Simulation summary

Calculations on BaHfAs₂ (space group P6₃/mmc) with HSE06 yield a formation energy of -1.24 eV/atom.
Calculations on Ga₂BAlN₃Sb (space group Pm) with PBEsol+D3(BJ) yield a density of states within about 0.2 eV of the Fermi level of 0.088 states/eV per atom.
With HISS+SOC, we obtain for ordered PbHf₀.₅Ti₀.₅O₃ (space group Imm2) a theoretical band gap of 3.52 eV.
With GAM, we obtain for ordered In₀.₅Al₀.₅P₀.₅Sb₀.₅ (space group P222₁) (remark: without LO-TO splitting) a highest zone-center phonon of 345 cm-1.
Calculations on NbMo₂C (space group Cmcm) (at the lattice parameters of NbV₂C) with PBEsol (remark: without LO-TO splitting) yield a highest zone-center phonon of 631 cm-1.
With PBEsol, we obtain for ordered Hg₀.₂Zn₀.₈S₀.₂Se₀.₈ (space group I4̄m2) a hole mass (harmonic mean over directions) of 0.184 m_e, a shear modulus (Hill average) of 25.62 GPa, a Young's modulus (Hill average) of 67.86 GPa, an elastic constant C11 of 104.8 GPa and an elastic constant C12 of 33.08 GPa.
With PBEsol, we obtain for LaHf₂In₃ (space group P4/mmm) a volume of 23.7 Å³/atom.
With PET-MAD-S 1.6 (machine-learned potential), we obtain for Sn₂Si₃C₃ (space group Pm) (+1% (100) biaxial strain) a lowest optical phonon at the zone centre (negative if imaginary) of 66.25 cm⁻¹.
Calculations on YPb₂ (space group Cmcm) (biaxially strained by +1.5% in the (100) plane, cell otherwise fixed) with HSE06 yield a theoretical band gap of 0.00 eV.
With MACE-MPA-0 (machine-learned potential), we obtain for Al₄CN₂O (space group I4̄2m) a volume of 11.1 Å³/atom.
With HSE06, we obtain for SrV2O6 (space group C2/m) (+1.6% biaxial strain in the (010) plane) a theoretical smallest direct gap of 4.301 eV.
Experiment gives BP (F-43m) a volume of 11.77 Å³/atom (diffraction). Calculations on BP (space group R3̄m) with PET-OMat-S (machine-learned potential) yield a volume of 11.8 Å³/atom.
Calculations on CaCdBi2S4Br2 (space group C2/m) with vdW-DF-cx (remark: doubtful: it includes the strain energy of another functional's geometry) yield an energy of mixing from CaBiS2Br and CdBiS2Br in the C2/m structure of -15.18 meV/atom.
With LDA, we obtain for ZrTi₂Ni₃Si₃ (space group P3m1) a theoretical band gap of 0.77 eV.
Calculations on LaInF₆ (space group Fm3̄m) with HSE06 yield a volume of 21.4 Å³/atom.
With r2SCAN, we obtain for Re3Si4 (space group I4/mmm) (at 4 GPa) a lowest optical phonon at the zone centre (negative if imaginary) of 70.16 cm⁻¹.